We ran GGA-PBEsol on ordered Ge$_{0.25}$Si$_{0.75}$C (space group P3m1) and found that its calculated E$_{g}$ (direct) is 3.179 eV.
We ran PBE0@PBE on CdZn$_{2}$O$_{3}$ (space group Cm) (+0.75% [100]/[010] shear strain) and found that its calculated bandgap is 2.52 eV.
We ran r²SCAN on cubic perovskite cesium magnesium fluoride (+3% axial strain along [111] at fixed cross-section) and found that its average electron effective mass is 0.44 mₑ.
We ran GGA-PBE on a 2D sheet of Cu$_{3}$GeSe$_{4}$ (fixed Sn$_{3}$GeSe$_{4}$ cell) and found that its electronic DOS in a window of about ±0.2 eV centered on the Fermi energy is 0.527 states/eV per atom.
We ran RPBE on Cu$_{2}$AuAl (space group Fm$\bar{3}$m) and found that its electronic DOS in a window of about ±0.2 eV centered on the Fermi energy is 0.261 states/eV per atom and its mean Fermi velocity ⟨v$_{F}$⟩ is 12.36 10⁵ m/s.
When Sn$_{2}$PbSi$_{5}$ (space group Cmm2) ((001) in-plane biaxial strain of +2%, no out-of-plane cell relaxation) is calculated with r²SCAN, the electronic DOS in a window of about ±0.2 eV centered on the Fermi energy is 0.036 states/eV per atom, the E$_{strain}$ is 9.164 meV atom⁻¹ and the average in-plane stress (tensile positive) is 2.763 GPa.
We ran PET-MAD-S 1.6 (machine-learned potential) on TaW2SiGe5 (space group Cm) and found that its ΔE$_{f}$ is 0.00 eV atom⁻¹.
We ran GGA-PBEsol on BST50 (BaSrTi$_{2}$O$_{6}$) (space group P4mm) (-1.6% strain applied along the [110] axis) (remark: doubtful) and found that its hole effective mass m$_{h}$* harmonically averaged over directions is 1.179 mₑ.
When a sheet of InGaTe2 is calculated with GGA-PBE, the avg. NN distance r$_{NN}$ is 2.725 Å, the height difference Δz between the highest and lowest atoms is 5.330 Å, the a-axis length is 4.255 Å and the average distance from the Te site to its 3 nearest neighbors is 2.800 Å.
We ran LDA on RbZnCO$_{3}$F (space group P$\bar{6}$m2) and found that its calculated bandgap is 1.08 eV.
We ran GGA-PBE on Al$_{3}$BN$_{4}$ (space group P$\bar{4}$3m) and found that its a-axis length is 4.218 Å, its D$_{calc}$ is 3.269 g/cm³ and its avg. NN distance r$_{NN}$ is 1.746 Å.
When LaLuAl$_{2}$O$_{6}$ (space group Imm2) is calculated with SevenNet-0+D3(BJ) (machine-learned potential), the cell volume per atom is 10.4 A^3/atom.
We ran r²SCAN on 1T-palladium ditelluride (under biaxial strain of +3.6% in the (0001) plane) and found that its cell volume per atom is 25.8 A^3/atom. In the lab, unstrained PdTe2 (P-3m1) shows a volume of 23.90 Å³/atom (113 K, diffraction).
When AuCu$_{2}$ (space group I4/mmm) is calculated with GGA-PBE, the cell volume per atom is 14.0 A^3/atom.
When AgCuCl$_{2}$ (space group R3m) (under an applied pressure of 1.5 GPa) is calculated with GGA-PBE, the min. optical phonon freq. at Γ (imag. as negative) is 16.11 cm-1.
We ran GGA-PBEsol on Sr$_{2}$LaNbO$_{6}$ (space group P4/mmm) (remark: doubtful: it includes the strain energy of another functional's geometry) and found that its ΔE$_{f}$ is -2.73 eV atom⁻¹.
We ran SCAN on rocksalt titanium carbide (space group Fm$\bar{3}$m) (under an applied pressure of 7.5 GPa) and found that its electronic DOS in a window of about ±0.2 eV centered on the Fermi energy is 0.128 states/eV per atom, its orientationally averaged unscreened plasma frequency is 3.878 eV and its direction-averaged ρλ is 22.89 10⁻¹⁶ Ω m².
We ran r²SCAN+D3(BJ) on Nb$_{2}$WMoSe$_{8}$ (space group Pmm2) (under biaxial strain of -0.5% in the (010) plane) and found that its electronic DOS in a window of about ±0.4 eV centered on the Fermi energy is 0.472 states/eV per atom.
When YLiTi$_{2}$O$_{6}$ (space group Pmn2$_{1}$) is calculated with r²SCAN, the cell volume per atom is 10.8 A^3/atom.
We ran optB86b-vdW on Zn2PbSn (space group Pm) (-2% biaxial strain in the (001) plane) and found that its electronic DOS in a window of about ±0.2 eV centered on the Fermi energy is 0.406 states/eV per atom, its mean Fermi velocity ⟨v$_{F}$⟩ is 11.09 10⁵ m/s, its E$_{strain}$ is 4.937 meV atom⁻¹ and its average in-plane stress (tensile positive) is -1.669 GPa.
When Mg$_{4}$Cu$_{3}$O$_{7}$ (space group R$\bar{3}$m) is calculated with GGA-PBEsol, the electronic DOS in a window of about ±0.4 eV centered on the Fermi energy is 0.417 states/eV per atom.
We ran r²SCAN on Mn2NH (space group R-3m) and found that its electronic DOS in a window of about ±0.2 eV centered on the Fermi energy is 0.444 states/eV per atom, its mean Fermi velocity ⟨v$_{F}$⟩ is 3.364 10⁵ m/s, its spin polarization near the Fermi level is 3.22 % and its largest local magnetic moment (spin contribution) is 2.676 μ_B.
When TiGeSi (space group C2/c) (-0.8% biaxial strain in the (001) plane) is calculated with GGA-PBE, the electronic DOS in a window of about ±0.2 eV centered on the Fermi energy is 0.361 states/eV per atom.
We ran GGA-PBEsol on a 2D sheet of tin diselenide (SnSe$_{2}$) (biaxial strain ε$_{∥}$ = +1.5%) and found that its min. optical phonon freq. at Γ (imag. as negative) is 108.6 cm-1.